Calculated properties

Task: estimate the r2SCAN result for ZrTe [P-6m2].
Answer: atomic volume 24 Å³ per atom
Measurements on it find a volume of 23.68 Å³/atom (diffraction).